Task: estimate the PET-OMAD-S (machine-learned potential) result for MgSiAs2 (Pna2_1, No. 33) (remark: without LO-TO splitting).
Answer: maximum zone-center phonon frequency (no LO-TO splitting) 400 1/cm

Task: estimate the PET-MAD-S 1.6 (machine-learned potential) result for PbGe2S3 (P-3m1) (remark: without LO-TO splitting).
Answer: maximum zone-center phonon frequency (no LO-TO splitting) 251 1/cm

Q: What does PBEsol give for HgZn4S5 (R3m, No. 160) (remark: without LO-TO splitting)?
A: The maximum zone-center phonon frequency (no LO-TO splitting) is 339 1/cm.

Task: estimate the MACE-MPA-0 (machine-learned potential) result for NbSi3C2Ge2 (P3m1, No. 156) (remark: without LO-TO splitting).
Answer: maximum zone-center phonon frequency (no LO-TO splitting) 768 1/cm

Task: estimate the PBEsol result for rutile GeO2 (P4_2/mnm, No. 136) (strained +3.38% in shear between [110] and [001]) (remark: without LO-TO splitting).
Answer: maximum zone-center phonon frequency (no LO-TO splitting) 818 1/cm
Experiment gives unstrained GeO2 (rutile, P42/mnm) a highest zone-centre phonon of 870 cm⁻¹ (single crystal, B2g, Raman).

Q: What does SevenNet-l3i5 (machine-learned potential) give for AuBiO2 (P4mm, No. 99) (remark: doubtful: it relaxed to a cell whose proportions differ from the given one's by over 8%; without LO-TO splitting)?
A: The maximum zone-center phonon frequency (no LO-TO splitting) is 394 1/cm.

Q: What does WC give for Si3C5 (P-43m, No. 215) (-2.25% (001) biaxial strain, out-of-plane dimension fixed) (remark: without LO-TO splitting)?
A: The maximum zone-center phonon frequency (no LO-TO splitting) is 939 1/cm.

Task: estimate the PET-OMat-S (machine-learned potential) result for Sc3LuN (Pm-3m, No. 221) (remark: without LO-TO splitting).
Answer: maximum zone-center phonon frequency (no LO-TO splitting) 282 1/cm

Task: estimate the rev-vdW-DF2 result for WMoSTe3 (P3m1, No. 156) ((0001)-plane biaxial strain: -1%) (remark: without LO-TO splitting).
Answer: maximum zone-center phonon frequency (no LO-TO splitting) 395 1/cm

Task: estimate the GFN1-xTB (tight binding) result for SnGe (F-43m, No. 216) (remark: without LO-TO splitting).
Answer: maximum zone-center phonon frequency (no LO-TO splitting) 229 1/cm

Task: estimate the MACE-MPA-0 (machine-learned potential) result for TaMoIr3Co3 (Pm, No. 6) (remark: without LO-TO splitting).
Answer: maximum zone-center phonon frequency (no LO-TO splitting) 220 1/cm

Task: estimate the PBE result for rorisite (CaFCl) (P4/nmm, No. 129) (remark: without LO-TO splitting).
Answer: maximum zone-center phonon frequency (no LO-TO splitting) 334 1/cm

Task: estimate the PBE result for GaAs (remark: without LO-TO splitting).
Answer: maximum zone-center phonon frequency (no LO-TO splitting) 253 1/cm
Experiment gives it a highest zone-centre phonon of 269 cm⁻¹ (far-infrared ellipsometry).

Task: estimate the PBE result for PdCuAl2 (P-3m1) (on the lattice of AuCuAl2) (remark: without LO-TO splitting).
Answer: maximum zone-center phonon frequency (no LO-TO splitting) 248 1/cm

Q: What does MACE-MPA-0 (machine-learned potential) give for a 2D form of MoReS4 (uniaxial Δa/a_0 = -0.5%, with a the shortest lattice vector) (remark: without LO-TO splitting)?
A: The maximum zone-center phonon frequency (no LO-TO splitting) is 439 1/cm.

Q: What does PET-OMAD-S (machine-learned potential) give for a 2D form of AuHO2 (remark: without LO-TO splitting)?
A: The maximum zone-center phonon frequency (no LO-TO splitting) is 1408 1/cm.